First-principles data

DFT-r2SCAN run on AuBiTe [C2/c, monoclinic] finished: V/N = 29.5 Å3/atom
SevenNet-l3i5+D3(BJ) (machine-learned potential) run on SiSe₂ [Ibam, orthorhombic] finished: V/N = 26.4 Å3/atom; vs observed: volume 28.28 Å³/atom (diffraction)
r²SCAN+rVV10 run on PtZrSe3Te [Pm], -0.75% uniaxial strain along [001] finished: V/N = 24.3 Å3/atom
DFT-r2SCAN run on W₂Cr₃N₅ [P6̄m2, hexagonal] finished: V/N = 9.1 Å3/atom
DFT-HSE06 run on SrCaCr2O8 [I-4m2] finished: V/N = 14.7 Å3/atom
DFT-PBEsol run on CaInAlSe₄ [I4̄, tetragonal], +1% biaxial strain in the (100) plane finished: V/N = 27.9 Å3/atom
DFT-r2SCAN run on TlAlPo₂ [I4/mcm, tetragonal], +4.5% biaxial strain in the (001) plane finished: V/N = 36.3 Å3/atom
MACE-MPA-0 (machine-learned potential) run on Mg₃La₃NiPd₂ [P6̄2m, hexagonal] finished: V/N = 24.1 Å3/atom